Calculations on Ca3ZnF8 (space group Cmmm) (-3.6% biaxial strain in the (100) plane) with PBEsol yield a volume per atom of 13.8 Å3/atom.
With MACE-MPA-0 (machine-learned potential), we obtain for InCuO (space group Cmme, no. 67) a volume per atom of 17.7 Å3/atom.
Calculations on MnNiF4 (space group Cmmm, no. 65) with LDA+U (remark: not the ground state) yield a volume per atom of 11.3 Å3/atom.
Calculations on CuZnF3 (space group Cmcm, no. 63) (16 GPa) with PBE yield a volume per atom of 10.1 Å3/atom.
Experiment gives unstrained Sr2FeO3F (P4/nmm) a volume of 14.05 Å³/atom (293 K, diffraction). With MACE-MPA-0 (machine-learned potential), we obtain for Ruddlesden–Popper Sr2FeO3F (biaxial ε_∥ = +0.5%, (001) plane) a volume per atom of 14.7 Å3/atom.
Calculations on Ga4AlSbAs4 (space group I-4m2, no. 119) with PBEsol yield a volume per atom of 23.8 Å3/atom.
With PET-OMat-S (machine-learned potential), we obtain for Ge3Sn3N8 (space group P-6) a volume per atom of 14.7 Å3/atom.
Calculations on Ti2MoNbRu4 (space group Pmmm) (-2.4% biaxial strain in the (100) plane) with PBE yield a volume per atom of 14.6 Å3/atom.
Calculations on InAlB2N4 (space group Pm, no. 6) with PET-OMat-S (machine-learned potential) yield a volume per atom of 10.5 Å3/atom.
When NbC (Fm-3m) is measured, the volume is 11.16 Å³/atom (diffraction). Calculations on B1 NbC with r²SCAN yield a volume per atom of 11.2 Å3/atom.
With PET-OMAD-S+D3(BJ) (machine-learned potential), we obtain for La3ScO6 (space group R3) (+1.6% biaxial strain in the (0001) plane) a volume per atom of 17.2 Å3/atom.
Experiment gives TiSe (Pnma) a volume of 17.56 Å³/atom (diffraction). With PBEsol, we obtain for TiSe (space group Pnma, no. 62) a volume per atom of 16.9 Å3/atom.
With PBE+D3(BJ), we obtain for WMo3S5Se3 (space group Cm, no. 8) (biaxial ε_∥ = -0.75%, (100) plane) a volume per atom of 18.0 Å3/atom.
With PBEsol, we obtain for Ti2TaPd3Si3 (space group Amm2, no. 38) a volume per atom of 14.6 Å3/atom.
With SevenNet-l3i5 (machine-learned potential), we obtain for Ag3Co3Sn2 (space group R3m, no. 160) a volume per atom of 15.9 Å3/atom.
As measured, MgAu (Pm-3m) has a volume of 17.31 Å³/atom (diffraction). Calculations on B2 MgAu with EAM (force field) yield a volume per atom of 19.1 Å3/atom.
With PBEsol, we obtain for Al6P5As (space group P3m1, no. 156) (biaxial ε_∥ = +2%, (0001) plane) a volume per atom of 21.5 Å3/atom.
With PBEsol, we obtain for Sn4ZnSe5 (space group I4/mmm, no. 139) a volume per atom of 25.2 Å3/atom.
Calculations on FeMnPtNi (space group P2/m, no. 10) with PBEsol (remark: not the ground state) yield a volume per atom of 12.2 Å3/atom.
With SevenNet-l3i5 (machine-learned potential), we obtain for PtGeNi2Si4 (space group P2/m, no. 10) a volume per atom of 14.6 Å3/atom.
Calculations on Cd5ZnS5Se (space group P3m1, no. 156) (1.5 GPa) with PBE yield a volume per atom of 25.0 Å3/atom.
With r²SCAN, we obtain for ordered Ti0.5Hf0.5Ge (space group Cmmm, no. 65) (5 GPa) a volume per atom of 16.7 Å3/atom.
With Stillinger-Weber (force field), we obtain for ordered ZnS0.75Se0.25 (space group P3m1, no. 156) (biaxial ε_∥ = +1.5%, (0001) plane) a volume per atom of 20.9 Å3/atom.
Calculations on WTa3O8 (space group Pmmm, no. 47) (-0.8% strain applied along the [100] axis) with PBE yield a volume per atom of 11.8 Å3/atom.